{"formula": "Hf-Fe-Ir compound Hf2FeIr3", "sg": "#65", "case": "+1.5% [001] uniaxial strain", "xc": "LDA", "net moment [μB per atom]": 0.27}
{"formula": "Cr-Pt compound CrPt3", "sg": "#59", "xc": "TM", "remark": "not the ground state", "net moment [μB per atom]": 0.55, "measured": "Cr0.25Pt0.75 (Pm-3m): saturation moment per atom = 0.63 μB (spontaneous magnetization)"}
{"formula": "silver iron sulfide", "sg": "#194", "xc": "v2-sregTM", "net moment [μB per atom]": 0.25}
{"formula": "Cr7Se8", "sg": "C2/m", "xc": "HSE06", "net moment [μB per atom]": 1.73}
{"formula": "Ca4V3O10 (calcium vanadium oxide)", "sg": "#139", "xc": "PBEsol", "net moment [μB per atom]": 0.04}
{"formula": "Ti-Fe-Co compound Ti2FeCo", "sg": "#123", "xc": "LDA", "net moment [μB per atom]": 0.00}
{"formula": "Fe-Pt compound FePt2", "sg": "#141", "case": "ferromagnetic", "xc": "r2SCAN", "net moment [μB per atom]": 1.34}
{"formula": "Ti-Cr-Ir compound TiCrIr6", "sg": "#123", "xc": "HSE06", "net moment [μB per atom]": 0.19}
{"formula": "Ag2CuSiO4", "sg": "I-4", "xc": "SCAN", "net moment [μB per atom]": 0.12}
{"formula": "lithium nitridoferrate(II)", "sg": "#71", "xc": "r2SCAN", "remark": "doubtful: this method may have relaxed the cell to another structure than the given one", "net moment [μB per atom]": 0.36}
{"formula": "Pt-Ni compound Pt7Ni5", "sg": "#25", "case": "(010) biaxial strain, ε_∥ = +2%, ε_⊥ = 0", "xc": "r2SCAN", "net moment [μB per atom]": 0.55}
{"formula": "ordered Ta0.5Nb0.5MnNi2", "sg": "#123", "case": "-0.5% [001] uniaxial strain", "xc": "PBEsol", "net moment [μB per atom]": 0.57}
{"formula": "NaCoRhF6 (sodium cobalt rhodium fluoride)", "sg": "#149", "xc": "r2SCAN", "net moment [μB per atom]": 0.33}
{"formula": "Sr2CrTaO6", "sg": "Fm-3m", "case": "spins alternating (001) planes", "xc": "PBEsol", "net moment [μB per atom]": 0.00}
{"formula": "Mn-Ag compound MnAg2", "sg": "#12", "case": "(010) plane strained biaxially by +0.5%", "xc": "r2SCAN", "net moment [μB per atom]": 0.00}
{"formula": "CrV2CN2", "sg": "#69", "xc": "BEEF-vdW", "net moment [μB per atom]": 0.00}
{"formula": "SrV2O5 (strontium vanadium oxide)", "sg": "#59", "xc": "LDA+U", "net moment [μB per atom]": 0.00}
{"formula": "V-Mn-Fe-Ga compound VMnFeGa", "sg": "#216", "xc": "r2SCAN", "remark": "doubtful", "net moment [μB per atom]": 1.09, "measured": "VMnFeGa (alloy, disordered L2_1-type Heusler, Fe/Mn mixed 50:50, Fm-3m): saturation moment per atom = 0.23 μB (5 K, isothermal magnetization)"}
{"formula": "CeFeO3 (cerium iron oxide)", "sg": "#167", "xc": "PBEsol", "remark": "doubtful", "net moment [μB per atom]": 0.37}
{"formula": "VSb3Se8", "sg": "#166", "xc": "LDA", "net moment [μB per atom]": 0.09}
{"formula": "VHfS4 (vanadium hafnium sulfide)", "sg": "#82", "case": "ferromagnetic", "xc": "WC", "net moment [μB per atom]": 0.16}
{"formula": "Rh-Fe compound Rh4Fe", "sg": "#166", "case": "under 8 GPa pressure", "xc": "LDA", "net moment [μB per atom]": 0.48}
{"formula": "InNiF6", "sg": "R-3", "case": "spins ferromagnetic", "xc": "HSE06", "net moment [μB per atom]": 0.12}
{"formula": "MgNi2O3 (magnesium nickel oxide)", "sg": "#15", "xc": "optPBE-vdW", "remark": "not the ground state", "net moment [μB per atom]": 0.65}